DFT results

BaGa$_{2}$Te$_{4}$ (No. 21) / r2SCAN+rVV10 / density: 5.22 g/cm³ / cohesive energy: 3.44 eV/atom
LuYAg2S4 (Imm2) / r2SCAN+rVV10 / calculated least direct gap: 2.64 eV
As$_{2}$RaSr (No. 189) / r2SCAN+rVV10 / energy of formation: -1.2 eV/atom
I$_{6}$SZn$_{4}$ (No. 216) / r2SCAN+rVV10 / volume: 35 Å³/atom
BiCs$_{2}$K (No. 194) / r2SCAN+rVV10 / net moment: 0.0 μB/atom
BrFGe (No. 19) / r2SCAN+rVV10 / density: 4.16 g/cm³ / energy above competing phases: 22 meV/atom / cohesive energy: 3.51 eV/atom
LiBa4Ta3O12 (R3m) / r2SCAN meta-GGA / volume: 14 Å³/atom; vs lab value: LiBa4Ta3O12 (P63mc): volume 13.91 Å³/atom (diffraction)
Na4Al3Si3O12I (P-43n) / r2SCAN meta-GGA / hydrostatic piezoelectric coefficient: 0.0 pC/N / largest piezoelectric shear coefficient: 8.0 pC/N / largest coupling of a shear thickness vibration: 4.7 %